{"compound": "CoFeGeTi", "space_group": "R3̄m", "method": "DFT (r2SCAN)", "formation energy [eV per atom]": -0.38}
{"compound": "AcITe", "space_group": "P4/nmm", "method": "hybrid DFT (HSE06)", "calculated band gap [eV]": 1.41}
{"compound": "CaCrLi₂O₄", "space_group": "I4̄2m", "method": "r2SCAN+U", "calculated band gap [eV]": 2.53}
{"compound": "cubic CsSnBr3", "space_group": "Pm-3m", "method": "hybrid DFT (HSE06)", "calculated band gap [eV]": 0.87}
{"compound": "NiCo2SbO6", "space_group": "R3", "method": "DFT (r2SCAN)", "volume [Å³ per atom]": 10.2}
{"compound": "Bi₂CoFeO₆", "space_group": "P4mm", "method": "r2SCANh", "net magnetic moment [μB per atom]": 0.10}
{"compound": "CaCdS₂", "space_group": "P4/mmm", "method": "hybrid DFT (HSE06)", "calculated least direct gap [eV]": 1.77}
{"compound": "B₂HTaW₅", "space_group": "Amm2", "method": "DFT (r2SCAN)", "density [g/cm³]": 17.04, "energy above competing phases [meV/atom]": 112, "cohesive energy [eV/atom]": 7.13, "states at Fermi level [per eV per atom]": 0.42}
{"compound": "Ni₃Sn₂Ti₂", "space_group": "R3m", "method": "DFT (r2SCAN)", "volume [Å³ per atom]": 15.4}
{"compound": "Ni₃RhY₂", "space_group": "R3̄m", "method": "DFT (r2SCAN)", "bulk modulus [GPa]": 138}
{"compound": "SrCuScS3", "space_group": "Cmcm", "method": "vdW-DF3-opt2", "formation energy [eV per atom]": -1.75}
{"compound": "GeMnSiSr", "space_group": "I4̄m2", "method": "DFT (r2SCAN)", "density [g/cm³]": 4.76, "energy above competing phases [meV/atom]": 66, "cohesive energy [eV/atom]": 3.85, "states at Fermi level [per eV per atom]": 0.25}
{"compound": "B₅Be₂GdO₁₁", "space_group": "Pna2₁", "method": "DFT (r2SCAN)", "volume [Å³ per atom]": 9.9, "expt.": "volume 9.86 Å³/atom (293 K, diffraction)"}
{"compound": "FeCH₃PO₃·H₂O", "space_group": "Pc", "method": "r2SCAN+rVV10", "density [g/cm³]": 2.41, "energy above competing phases [meV/atom]": 46, "cohesive energy [eV/atom]": 4.44}
{"compound": "Li2Ba3O4", "space_group": "C2/c", "method": "DFT (r2SCAN)", "formation energy [eV per atom]": -2.41}
{"compound": "Al₄Te₉Tl₂", "space_group": "P4/m", "method": "r2SCAN+rVV10", "calculated band gap [eV]": 1.17}